DFT results

## Ge$_3$HfTi$_2$O$_9$ [P4mm, #99]
rVV10 results
formation energy per atom: -2.4 eV atom⁻¹

## Y$_2$Ge$_2$O$_7$ [C2/m, #12]
PET-OMAD-S (machine-learned potential) results
atomic volume: 14 Å^3/atom
measured: Y2Ge2O7 (P43212): volume 13.01 Å³/atom (295 K, diffraction)

## body-centered cubic Na
r2SCAN+D4 results
atomic volume: 38 Å^3/atom
measured: volume 39.49 Å³/atom (293 K, diffraction)

## ordered Ta$_{0.5}$Nb$_{0.5}$N [P3m1, #156]
LDA results
atomic volume: 13 Å^3/atom

## GeSi$_2$N$_4$ [P2$_1$/m, #11], on the lattice of SnSi2N4
PBEsol results
computed E$_g$: 2.4 eV

## ordered In$_{0.2}$Ga$_{0.8}$P$_{0.4}$Sb$_{0.6}$ [R3m, #160], -1.5% biaxial strain in the (0001) plane
PET-OMat-S (machine-learned potential) results
atomic volume: 27 Å^3/atom

## Cs$_6$OBr$_4$ [R$\bar{3}$c, #167], -0.8% biaxial strain in the (0001) plane
PBE results
lattice strain perpendicular to the (0001) planes: 0.411 %

## B1 PbSe, at 1.5 GPa
PBE results
atomic volume: 29 Å^3/atom
measured: PbSe (Fm-3m) at ambient pressure: volume 28.71 Å³/atom (diffraction)

## Sc$_2$GeSiO$_7$ [Cm, #8], +1.6% biaxial strain in the (001) plane, other dimensions held
HSE06 results
computed direct band gap: 6.479 eV

## WRuC [R3m, #160]
optB88-vdW results
DOS near E$_F$ (about ±0.2 eV): 0.656 states/eV per atom
Fermi-surface average of v$_F$: 3.307 10⁵ m/s

## Hf$_2$Ti$_2$VSi$_3$ [Pm, #6]
PBE results
computed E$_g$: 0.0 eV

## ordered Sc$_{0.8}$In$_{0.2}$N [C2/m, #12], +2% biaxial strain in the (001) plane
r2SCAN results
directionally averaged hole effective mass (harmonic mean): 0.561 m_e
mean in-plane stress σ$_∥$ (positive = tensile): 7.787 GPa

## CuAg$_3$Cl$_4$ [P$\bar{4}$3m, #215]
PBE results
atomic volume: 26 Å^3/atom

## Cr$_3$Fe$_3$Ir$_2$ [P$\bar{6}$m2, #187]
PBEsol results
DOS near E$_F$ (about ±0.2 eV): 1.004 states/eV per atom

## Cs$_2$SnBr$_4$Cl$_2$ [I4/mmm, #139]
PBEsol results
conduction-band effective mass: 0.40 m_e

## Nb$_2$MoVO$_8$ [Cmm2, #35]
PBE results
remark: not the ground state; doubtful: it includes the strain energy of another functional's geometry
formation energy per atom: -2.3 eV atom⁻¹

## ordered MoS$_{0.5}$Se$_{1.5}$ [P3m1, #156]
PBE0@PBE results
computed direct band gap: 2.390 eV

## WCoGe [P3112]
MACE-MPA-0 (machine-learned potential) results
G$_{VRH}$: 25.87 GPa
Hill Young's modulus E$_H$: 74.90 GPa
elastic tensor component C$_{11}$: 268.5 GPa
elastic tensor component C$_{12}$: 239.8 GPa
elastic tensor component C$_{13}$: 193.2 GPa
elastic tensor component C$_{33}$: 362.8 GPa

## ZnSiN$_2$ [P$\bar{6}$m2, #187]
PBEsol+D3(BJ) results
DOS near E$_F$ (about ±0.2 eV): 0.260 states/eV per atom

## AlB$_2$As$_3$ [Cmcm, #63]
rev-vdW-DF2 results
ρ$_{calc}$: 3.792 g/cm3
mean nearest-neighbour (NN) spacing: 2.032 Å
length of lattice vector a: 3.558 Å
b-axis lattice constant: 19.27 Å
c lattice constant: 6.981 Å
average distance from the As site to the atoms in its nearest-neighbour shell: 1.996 Å

## LiPt [P$\bar{6}$m2, #187]
PBE results
DOS near E$_F$ (about ±0.2 eV): 0.312 states/eV per atom
Fermi-surface average of v$_F$: 8.554 10⁵ m/s
Drude ħω_p (rms average over x, y and z): 6.749 eV
ab-plane unscreened plasma frequency: 7.916 eV
Drude plasma frequency for light polarized along c: 3.363 eV
direction-averaged ρλ: 9.810 10⁻¹⁶ Ω m²

## Hf$_2$WSiC$_4$ [P3m1, #156], at 2 GPa
r2SCAN results
length of lattice vector a: 3.364 Å
c lattice constant: 11.07 Å
ρ$_{calc}$: 9.441 g/cm3
mean nearest-neighbour (NN) spacing: 1.996 Å
distance from silicon to the closest atom in its first coordination shell: 1.898 Å
longest Si bond length in the first coordination shell: 2.005 Å

## Ba2Sb [I4/mmm]
PBEsol results
K$_0$: 25 GPa

## Ga2PAs [Pmn21]
PET-OMat-S (machine-learned potential) results
atomic volume: 22 Å^3/atom

## LiSr$_3$SbO$_6$ [R$\bar{3}$c, #167]
PBE results
computed direct band gap: 3.501 eV

## CuPt-ordered In$_{0.5}$Ga$_{0.5}$Sb
r2SCAN results
atomic volume: 32 Å^3/atom

## Na$_6$CS [P$\bar{6}$m2, #187]
SCAN results
computed E$_g$: 0.0 eV

## Al2O3 [R-3], -1.5% biaxial strain in the (0001) plane
mBJ results
conduction-band effective mass: 0.43 m_e

## La$_2$O$_3$ [P6/mmm, #191]
r2SCAN results
ρ$_{calc}$: 4.734 g/cm3
mean nearest-neighbour (NN) spacing: 2.458 Å
length of lattice vector a: 6.347 Å
c lattice constant: 3.276 Å
minimum pair distance r$_{min}$ around La sites: 2.458 Å
measured: La2O3 (P-3m1): density 6.51 g/cm³ (theoretical full density)

## ordered Sn$_{0.5}$Si$_{0.25}$Ge$_{0.25}$O$_2$ [Pmmm, #47], +0.5% uniaxial strain along [100]
r2SCAN results
length of lattice vector a: 3.017 Å
b-axis lattice constant: 6.387 Å
c lattice constant: 6.509 Å
ρ$_{calc}$: 6.171 g/cm3
mean nearest-neighbour (NN) spacing: 1.902 Å
distance from tin to the closest atom in its first coordination shell: 1.967 Å

## ordered Mg$_{0.25}$Zn$_{0.75}$O [P3m1, #156], -0.8% uniaxial strain along [1-100]
PET-OMAD-S+D3(BJ) (machine-learned potential) results
total energy per atom referenced to zero strain: 0.270 meV per atom
uniaxial stress (+ tensile, − compressive): -0.906 GPa

## TiSiC2 [R3m], on the lattice of MoSiC2
PBE results
computed E$_g$: 1.0 eV